Calculated properties

At the HSE06 level, Hf on the Nb site (Hf_Nb) in monoclinic NbAlO4 (C2/m, no. 12) (1 in 6) shows a calculated widest gap near the Fermi level of 3.073 eV, a calculated gap between filled and empty levels of 2.143 eV, a net spin moment of the cell of 1 μB and a largest spin moment on one atom of 0.692 μB.

According to vdW-DF3-opt1, Ca on the Ag site (Ca_Ag) (site 2 of 2) in Ag3PS4 (Pmn2_1, no. 31) (1 in 12) has a calculated widest gap near the Fermi level of 0.888 eV and a calculated gap between filled and empty levels of 0.000 eV. As measured, undoped Ag3PS4 (Pmn21) has an optical gap of 2.43 eV (at room temperature, by diffuse reflectance).

According to revPBE0, In on the Sn site (In_Sn) (next to 3 Br and 3 I) in Sn3Br2I4 (P-3m1, no. 164) (1 in 12) (remark: doubtful) has a calculated widest gap near the Fermi level of 1.182 eV, a net spin moment of the cell of 1 μB and a largest spin moment on one atom of 0.380 μB.

According to DSH, Zn substituting for Cu in Rb2CuTaSe4 (P-1) (1 in 4) has a calculated widest gap near the Fermi level of 2.270 eV, a calculated gap between filled and empty levels of 1.085 eV, a net spin moment of the cell of 1 μB and a largest spin moment on one atom of 0.506 μB.

According to DD-r2SCANH, a neutral Cr self-interstitial (Cr_i) in CrW2S4Se2 (P3m1, no. 156) (36-atom cell) (remark: doubtful: the moment doesn't fit the electron count, so bands are partly filled on this k-mesh) has a calculated widest gap near the Fermi level of 0.269 eV, a calculated gap between filled and empty levels of 0.000 eV, a net spin moment of the cell of 5.5 μB and a largest spin moment on one atom of 4.132 μB.

At the HSE06 level, a neutral vacancy on the O sublattice (V_O) (site 1 of 2) in Cr2CaSrO8 (I-4m2, no. 119) (36-atom cell) shows a calculated widest gap near the Fermi level of 2.141 eV, a calculated gap between filled and empty levels of 2.141 eV, a net spin moment of the cell of 2 μB and a largest spin moment on one atom of 0.811 μB.

According to r2SCAN, a neutral Ga vacancy (site 3 of 4) in CuGa5Te8 (C2) (42-atom cell) has a calculated widest gap near the Fermi level of 0.812 eV and a calculated gap between filled and empty levels of 0.000 eV.

According to PBEsol, Zn on the Si site (Zn_Si) in chalcopyrite MgSiP2 (1 in 16) has a calculated widest gap near the Fermi level of 0.974 eV and a calculated gap between filled and empty levels of 0.000 eV. Measurements on undoped MgSiP2 (I-42d) find a band gap of 2.2 eV.